Calculated properties

- NbTaRb2O6 [Imm2]: r2SCAN computed smallest direct gap 2.708 eV
- Rb5AgO2Te [P4/mmm]: HSE06 computed smallest direct gap 2.419 eV
- K2S3 [Cmc21], uniaxial strain ∥ [100]: +1.6%: GW (G0W0 from r2SCAN) computed smallest direct gap 3.272 eV
- AlSnSb [P-3m1], on the lattice of AlGeSb: r2SCAN computed smallest direct gap 1.232 eV
- CuAuS [Cmcm]: PBE0 computed smallest direct gap 2.205 eV
- orthorhombic ZnGeN2 [Pna21]: mBJ computed smallest direct gap 2.959 eV; vs experiment: band gap = 3.4 eV (beta-NaFeO2-type orthorhombic, powder, UV-vis diffuse reflectance)
- RbCl3 [R-3m]: DD-r2SCANH computed smallest direct gap 6.316 eV
- BaP2HfO6 [R-3]: HSE06 computed smallest direct gap 3.829 eV, hole mass (harmonic mean over directions) 0.787 m_e